Q: What does GGA-PBEsol give for Hf3TiMn3Ir in Pmmm?
A: The energy of mixing from Hf4Mn3Ir and Ti4Mn3Ir in the Pmmm structure is 26.91 meV/atom, the Poisson's ratio (Hill average) is 0.314, the longitudinal speed of sound in a polycrystal is 4.785 km/s, the transverse speed of sound in a polycrystal is 2.492 km/s and the elastic Debye temperature is 335.7 K.

Task: estimate the GGA-PBEsol result for the Au1 Bi1 Te1(001) surface in P213, no. 198 (10.3 Å film).
Answer: calculated band gap 0.00 eV

Q: What does HSE give for In_Ag (10-fold site) in Ag3 Te2 in P2, no. 3 (1 in 18)?
A: The substitution energy is -0.94 eV.

Q: What does r²SCAN+SOC give for Cu1 Ti2 W1 in P4/mmm, no. 123?
A: The density of states within about 0.2 eV of the Fermi level is 0.941 states/eV per atom and the mean Fermi velocity is 3.221 10⁵ m/s.

Task: estimate the r²SCAN+D3(BJ) result for Pt1 Se4 in P21/c, no. 14.
Answer: energy of formation -0.20 eV per atom

Task: estimate the HSE06+D3(BJ) result for N_i⁰ in Nb2 S1 Se3 in P-6m2, no. 187 (36-atom cell).
Answer: density of states within about 0.4 eV of the Fermi level 0.495 states/eV per atom

Task: estimate the r²SCAN result for a (110)-cut slab of Ag2 Hf1 Zr1 (about 7 Å thick).
Answer: work function 4.18 eV

Task: estimate the PBEsol+U result for vanadium at the strontium position in NaCl-type strontium monoxide (1 in 16).
Answer: net spin moment of the cell 3 μB and largest spin moment on one atom 2.389 μB

Task: estimate the vdW-DF2 result for Al3 O1 S2 Y9 in P-3m1, no. 164.
Answer: energy of formation -1.01 eV per atom

Task: estimate the HISS result for V_B⁰ in Al1 B1 In2 Sb4 in P1, no. 1 (32-atom cell).
Answer: density of states within about 0.4 eV of the Fermi level 0.128 states/eV per atom

Q: What does MGGAC give for Zr2CoNi3Ge3 in Amm2?
A: The calculated band gap is 0.00 eV.

Q: What does r²SCAN give for Ca1 Ga1 Ni2 in P63/mmc, no. 194?
A: The lattice constant a is 4.099 Å and the lattice constant c is 9.767 Å.

Task: estimate the HISS result for a neutral Au vacancy in Ti6PtAu in Pm-3 (32-atom cell).
Answer: density of states within about 0.4 eV of the Fermi level 0.625 states/eV per atom

Q: What does GGA-PBEsol give for iron monostannide (FeSn) in Cmmm, no. 65?
A: The lattice constant a is 5.205 Å, the lattice constant b is 9.020 Å, the lattice constant c is 4.373 Å, the density is 8.470 g/cm³, the mean distance to the nearest neighbour is 2.620 Å and the mean distance from Fe to its 10 nearest neighbours is 2.623 Å.

Task: estimate the GGA-PBEsol result for V_Al⁰ (12-fold site) in Ag1 Al3 Ga4 in P-1, no. 2 (32-atom cell).
Answer: density of states within about 0.4 eV of the Fermi level 0.394 states/eV per atom

Q: What does rMS-RPBEl give for the Ga2 Mn2 Si1(0001) surface in P-3m1, no. 164 (10.0 Å film)?
A: The density of states within about 0.2 eV of the Fermi level is 0.520 states/eV per atom, the spin polarisation near the Fermi level is -44.94 % and the largest spin moment on one atom is 3.317 μB.

Q: What does r²SCAN give for As2 Ga1 In1 O1 Rb2 in Cm, no. 8 (remark: doubtful)?
A: The mean electron mass is 0.17 electron masses.

Q: What does PBEsol+DMFT give for the Bi2 Ni1 O6(001) surface in P42/mnm, no. 136 (9.8 Å film)?
A: The largest lasting moment of a d shell in the paramagnet is 0.053 μB and the largest instantaneous moment of a d shell is 1.228 μB.

Q: What does HSEsol give for V_Mg⁰ (12-fold site) in In2 Mg6 Zn1 in P-62m, no. 189 (27-atom cell)?
A: The density of states within about 0.4 eV of the Fermi level is 0.357 states/eV per atom.

Task: estimate the DFT-LDA result for lanthanum cobalt phosphide oxide (LaCoPO) in P4/nmm, no. 129.
Answer: net moment 0.13 μB per atom
Experimentally, it has a saturation moment per atom of 0.07375 μB (layered RMXO-type oxide, powder, dc magnetization).

Task: estimate the GGA-PBEsol result for the Al2 Cu1 Ru3(10-10) surface in P-3m1, no. 164 (7.3 Å film).
Answer: surface energy 2.34 J/m²

Q: What does HISS give for a neutral S vacancy (site 5 of 6) in a sheet of Sb3AsS6 (40-atom cell) (remark: doubtful)?
A: The ionization potential is 5.75 eV.

Q: What does r²SCAN+rVV10 give for Al1 Co3 Rh3 Ta1 in Amm2, no. 38?
A: The density of states within about 0.4 eV of the Fermi level is 0.940 states/eV per atom.

Q: What does r²SCAN give for Cu substituting for Ru in Ru2Al3 in I4/mmm (1 in 10)?
A: The lattice constant a is 3.067 Å, the lattice constant c is 14.37 Å, the mean distance from the doped site to its 14 nearest neighbours is 2.790 Å and the change in volume per atom is 0.045 %.